Task: estimate the v2-sregTM result for MgYPdAg in F-43m.
Answer: calculated bandgap energy 0.00 eV

Q: What does HSE give for the (110) surface of NiAl5 in P4/mmm (9.9 Å film)?
A: The calculated bandgap energy is 0.00 eV.

Task: estimate the HSE06+D3(BJ) result for TaTe₂ in #160.
Answer: calculated bandgap energy 0.00 eV
When TaTe2 (C2/m) is measured, the band gap is 0 eV (metallic, no gap).

Q: What does HISS give for the (110) facet of Ti₂Ru₅Al₃ in #10 (thickness t = 8.3 Å)?
A: The calculated bandgap energy is 0.00 eV.

Q: What does AM05 give for Cr3Si-type Nb₃Al?
A: The calculated bandgap energy is 0.00 eV.
In experiments on Nb3Al (Pm-3n), the band gap is 0 eV (a metal, no gap).

Q: What does HSE give for the (110) facet of ordered Ga₀.₅Al₀.₅Sb in #122 (thickness t = 8.7 Å)?
A: The calculated bandgap energy is 1.23 eV.

Task: estimate the HISS result for the (101̄1) facet of CuAl₄ in #166 (thickness t = 4.9 Å).
Answer: calculated bandgap energy 0.00 eV

Task: estimate the HSE result for the (112̄0) facet of Mg₄PtPdGe₂ in #187 (thickness t = 4.4 Å).
Answer: calculated bandgap energy 0.00 eV

Q: What does HSE give for the (101̄0) facet of Ti₃TaNb₂Ru₆ in #164 (thickness t = 11.4 Å)?
A: The calculated bandgap energy is 0.00 eV.

Task: estimate the HSE result for Tl₂HgBr₄ in #12.
Answer: calculated bandgap energy 2.91 eV

Q: What does HSE06+D3(BJ) give for MoReS4 in C2/m?
A: The calculated bandgap energy is 0.00 eV.

Q: What does HSE give for the (100) facet of SnGe₂ in #12 (H-capped slab of thickness 9.0 Å)?
A: The calculated bandgap energy is 1.29 eV.

Task: estimate the GGA-PBEsol result for a (001)-cut slab of Zr₃Se₄ (≈12 Å thick, Se → S substitution at the outermost Se sites).
Answer: calculated bandgap energy 0.00 eV

Q: What does HSE give for InGa₃Al₂AsSb₅ in #1?
A: The calculated bandgap energy is 0.93 eV.

Q: What does GGA-PBEsol give for the (100) facet of Ca₆AuAg in #139 (thickness t = 5.2 Å)?
A: The calculated bandgap energy is 0.00 eV.

Q: What does r²SCAN give for the (100) surface of Mg2CdSe2Te in Cmc21 (19.6 Å film)?
A: The calculated bandgap energy is 2.66 eV.

Q: What does r2SCAN+rVV10 give for the (101̄0) facet of Sc₄PtNi₂Au in #166 (thickness t = 5.3 Å)?
A: The calculated bandgap energy is 0.00 eV.

Task: estimate the HISS result for the (001) facet of ZrPdIn₂ in #63 (thickness t = 6.9 Å).
Answer: calculated bandgap energy 0.00 eV

Q: What does optB88-vdW give for LaRhGe in #194?
A: The calculated bandgap energy is 0.00 eV.

Q: What does HSE give for the (010) facet of ordered Mg₀.₅Hg₀.₅S in #8 (thickness t = 4.1 Å)?
A: The calculated bandgap energy is 3.14 eV.

Q: What does HSE give for the (101) facet of Ag₃Cu₇ in #123 (thickness t = 11.2 Å)?
A: The calculated bandgap energy is 0.00 eV.

Task: estimate the GGA-PBEsol result for Sn3BiTe4 in R-3m.
Answer: calculated bandgap energy 0.00 eV

Q: What does HSE give for KHg₄As₃ in #123?
A: The calculated bandgap energy is 0.00 eV.

Q: What does r²SCAN give for the (110) facet of WPd₅Cu₄ in #123 (thickness t = 5.9 Å)?
A: The calculated bandgap energy is 0.00 eV.